formula, space group, case, experiment, theory, result
rock-salt strontium sulfide(100) surface, "Fm-3m, No. 225", -, -, "DD-RSH-CAM, as a correction to r²SCAN+rVV10", depth of the valence band maximum below the vacuum level from DD-RSH-CAM 5.67 eV; electron affinity (EA) from the DD-RSH-CAM hybrid functional 1.40 eV
HfZrSeS5, "Pm, No. 6", -, -, DFT-r2SCAN, compression modulus 30 GPa
δ′-dititanium nitride, "I4_1/amd, No. 141", -, "Ti2N (P42/mnm): formation enthalpy = -397.4 kJ/mol, or -1.373 eV/atom (handbook value quoted as experimental)", DFT-r2SCAN, ΔE_f -1.44 eV atom⁻¹
Y16C7BiS8, "P-1, No. 2", -, -, DFT-HSE06, atomic volume 19.8 Å³/atom
potassium tetraperoxotantalate, "I-42m, No. 121", -, -, r²SCAN+rVV10, A({001})/A_total from the Wulff construction 7.9 %
AgAsO3, "P-1, No. 2", -, -, DFT-r2SCAN, magnetic moment 0.00 μ_B/atom
CdZnSb2, "P2_12_12_1, No. 19", -, -, r²SCAN+rVV10, ΔE_f -0.05 eV atom⁻¹
HfTiN2, R-3m, (10-14) surface, -, DFT-r2SCAN, WF 2.35 eV